DFT results

tetragonal HgIn2Te4 [I-42m]; r²SCAN+rVV10; volume per atom: 35.0 Å³ per atom [lab value: HgIn2Te4 (I-4): volume 33.81 Å³/atom (diffraction)]
monoclinic Cs2SnP2Se6 [P21/c]; r²SCAN+D3; volume per atom: 33.1 Å³ per atom [lab value: volume 32.97 Å³/atom (293 K, diffraction)]
B2 RuAl [Pm-3m]; HSE; volume per atom: 13.1 Å³ per atom [lab value: volume 13.39 Å³/atom (diffraction)]
Co2TiGa [Fm-3m]; GGA-PBEsol; volume per atom: 11.9 Å³ per atom [lab value: volume 12.47 Å³/atom (diffraction)]
Ruddlesden-Popper Ba3Zr2S7 [P42/mnm]; LDA; volume per atom: 25.3 Å³ per atom [lab value: volume 26.32 Å³/atom (153 K, diffraction)]
skutterudite LaRu4Sb12; revPBE; volume per atom: 24.7 Å³ per atom
tetragonal CeC2 [I4/mmm]; GGA-PBEsol; volume per atom: 14.3 Å³ per atom [lab value: volume 16.21 Å³/atom (diffraction)]
matlockite-type SrClF [P4/nmm]; optB88-vdW; volume per atom: 19.8 Å³ per atom [lab value: volume 19.74 Å³/atom (diffraction)]
tetragonal OsAl2 [I4/mmm]; RPBE; volume per atom: 14.3 Å³ per atom
Na2Ti2As2O [I4/mmm]; r²SCAN; volume per atom: 18.0 Å³ per atom
spinel MnCr2S4; revPBE; volume per atom: 18.8 Å³ per atom [lab value: volume 18.45 Å³/atom (diffraction)]
marcasite-type RuSb2 [Pnnm]; r²SCAN; volume per atom: 21.5 Å³ per atom [lab value: volume 21.05 Å³/atom (diffraction)]
cubic YbIn3 [Pm-3m]; r²SCAN+D3; volume per atom: 23.8 Å³ per atom [lab value: volume 24.60 Å³/atom (diffraction)]
orthorhombic GdScO3; B3LYP; volume per atom: 12.8 Å³ per atom [lab value: volume 12.47 Å³/atom (diffraction)]
hexagonal EuIn2As2 [P63/mmc]; r²SCAN0; volume per atom: 27.7 Å³ per atom [lab value: volume 27.42 Å³/atom (90 K, diffraction)]
rhombohedral LiNO3 [R-3c]; r²SCAN; volume per atom: 9.5 Å³ per atom